{"formula": "V6SnGe", "sg": "Pm-3, cubic", "case": "neutral Va(Ge) center, 32 atoms/cell", "xc": "BEEF-vdW", "electronic DOS in a window of about ±0.4 eV centered on the Fermi energy [states/eV per atom]": 1.373}
{"formula": "PtNb2Te6", "sg": "C2/m", "case": "Zr substituting for Nb, 1 in 10", "xc": "rVV10", "substitution energy [eV]": -1.00}
{"formula": "Pd5SnSe2", "sg": "I4/mmm", "case": "sheet, 1 layer", "xc": "r2SCAN+D3(BJ)", "remark": "doubtful", "electronic DOS in a window of about ±0.2 eV centered on the Fermi energy [states/eV per atom]": 0.455}
{"formula": "PdRuF6", "sg": "R-3", "case": "Os substituting for Ru, 1 in 4", "xc": "LDA", "highest spin moment of any atom [Bohr magnetons]": 1.205}
{"formula": "Sc3Zn2In (101) surface", "sg": "P4/mmm, tetragonal", "case": "9.5 Å thick layer", "xc": "TM", "computed bandgap [eV]": 0.00}
{"formula": "KNa2P (100) surface", "sg": "Pmmn, orthorhombic", "case": "4.9 Å thick layer", "xc": "HSE12", "ionization potential [eV]": 2.83}
{"formula": "SrTa2V2O11", "sg": "Cm", "case": "Re substituting for Ta (site 2 of 2), 1 in 4", "xc": "r2SCAN", "total spin magnetic moment of the cell [Bohr magnetons]": 2}
{"formula": "InAl4P4As (11-20) surface", "sg": "R3m, rhombohedral", "case": "5.9 Å thick layer", "xc": "PBEsol", "electron affinity (EA) [eV]": 5.09}
{"formula": "Ag2CuSnTe4 (100) surface", "sg": "I-42m, tetragonal", "case": "15.3 Å thick layer", "xc": "r2SCAN", "electronic DOS in a window of about ±0.2 eV centered on the Fermi energy [states/eV per atom]": 0.429}
{"formula": "CaHfO3", "sg": "R-3", "xc": "HISS", "computed direct gap Eg,dir [eV]": 7.625}
{"formula": "CsKV2N4", "sg": "I-4m2, tetragonal", "xc": "HSE06", "computed bandgap [eV]": 1.29}
{"formula": "TaNbIn", "sg": "I4mm", "case": "(100) surface, 3.5 Å film", "xc": "HSE06", "computed bandgap [eV]": 0.00}
{"formula": "PtNiCu2", "sg": "P4mm, tetragonal", "xc": "r2SCAN", "remark": "doubtful", "Debye temperature (elastic) [K]": 325.8}
{"formula": "sigma-nickel pyrophosphate", "sg": "P2_1/c, monoclinic", "xc": "CHGNet 0.3.0 (machine-learned potential)", "remark": "not the ground state", "V/N [Å³ per atom]": 10.7, "experiment": "volume 10.42 Å³/atom (diffraction)"}
{"formula": "TaMo3Si2Ge6", "sg": "Pm, monoclinic", "case": "W(Mo) center (next to 5 Ge and 4 Si), substitution level 1/6", "xc": "HSE06", "electronic DOS in a window of about ±0.4 eV centered on the Fermi energy [states/eV per atom]": 0.162}
{"formula": "Pd14InSb", "sg": "P4/mmm, tetragonal", "case": "neutral V(Pd) center (site 2 of 5), 32 atoms/cell", "xc": "r2SCAN", "remark": "doubtful: the average over energy may be far from the value at the Fermi level itself, and can even change the other way", "electronic DOS in a window of about ±0.4 eV centered on the Fermi energy [states/eV per atom]": 1.003}
{"formula": "Zn2OSe", "sg": "I-42d, tetragonal", "xc": "r2SCAN", "conduction-band effective mass [m_0]": 0.13}
{"formula": "Hf5Ge3", "sg": "P6_3/mcm, hexagonal", "case": "Be(Ge) center, substitution level 1/12", "xc": "r2SCAN", "electronic DOS in a window of about ±0.4 eV centered on the Fermi energy [states/eV per atom]": 0.451}
{"formula": "LaFAt2", "sg": "R3m, rhombohedral", "case": "Te(At) center (site 1 of 2), substitution level 1/14", "xc": "r2SCAN+D3(BJ)", "a-axis lattice constant [Å]": 4.299, "c [Å]": 24.60, "average distance from the impurity site to the 6 nearest atoms [Å]": 3.369, "relative change in volume per atom [%]": -0.641}
{"formula": "ε-ditungsten carbide", "case": "Na(W) center, substitution level 1/18", "xc": "r2SCAN", "substitution energy [eV]": 1.47}
{"formula": "CuAgNb2O6", "sg": "P2_1, monoclinic", "xc": "r2SCAN", "E_f [eV atom⁻¹]": -2.12}
{"formula": "YTi2Ga2", "sg": "I4/mmm", "xc": "PET-OMat-S (machine-learned potential)", "Hill-averaged shear modulus GH [GPa]": 31.17, "Hill Young's modulus EH [GPa]": 82.72, "elastic tensor component C11 [GPa]": 91.04, "elastic tensor component C12 [GPa]": 73.28, "elastic tensor component C13 [GPa]": 60.03, "elastic tensor component C33 [GPa]": 162.2}
{"formula": "Co2HfSi2", "sg": "I4/mmm, tetragonal", "case": "Pt(Co) center, substitution level 1/10", "xc": "r2SCAN", "a-axis lattice constant [Å]": 3.717, "c [Å]": 9.650, "average distance from the impurity site to the 4 nearest atoms [Å]": 2.346, "relative change in volume per atom [%]": 2.024}
{"formula": "NaMoO2", "sg": "P-1, triclinic", "case": "neutral Mo(Na) center (site 2 of 2), 32-atom supercell, referenced to the pure elements", "xc": "SCAN+rVV10", "remark": "doubtful: it includes the strain energy of another functional's geometry", "defect formation energy [eV]": 7.04}